Simulation summary

Compound, Symmetry, Case, Theory, Volume per atom [A^3/atom], experimental value
Ag2Nb4O11, C2/m, -, r²SCAN+rVV10, 14, Ag2Nb4O11 (Cc): volume 12.12 Å³/atom (diffraction)
BaPdZnAs2, C2/m, -, DFT (PBE), 23, -
alpha-quartz SiO2, P3221, -, non-SCC DFTB (tight binding), 12, volume 12.56 Å³/atom (diffraction)
MgCuBi, P4/nmm, -, PET-OMat-S (machine-learned potential), 22, -
AlB3P4, Imm2, -, GFN1-xTB (tight binding), 19, -
moissanite-6H (SiC), -, "biaxial ε_∥ = +2%, (0001) plane", PET-OMat-S+D3(BJ) (machine-learned potential), 11, "unstrained SiC (6-layer polytype, P63mc): volume 10.36 Å³/atom (diffraction)"
Ir4GeSi3, Pm, -, DFT (PBE), 15, -
NaAuO2, C2/m, -, MACE-MPA-0 (machine-learned potential), 14, -
B2AlAsSb2, P3m1, -, PET-OMat-S (machine-learned potential), 20, -
Sn3Si5, P-43m, under 2 GPa pressure, r2SCAN meta-GGA, 25, -
GaBPAs, P3m1, "biaxial ε_∥ = -1.6%, (0001) plane", DFT-LDA, 16, -
SiSb, P-6m2, -, DFT (PBEsol), 21, -
W2SeTe3, Pm, +3% strain applied along the [010] axis, r²SCAN+D3(BJ), 25, -
GeSi3C4, P3m1, "biaxial ε_∥ = -1.5%, (0001) plane", DFT (PBEsol), 10, -
SnSiO4, F-43m, -, revPBE, 24, -
PtPdSi, F-43m, -, DFT (PBEsol), 15, -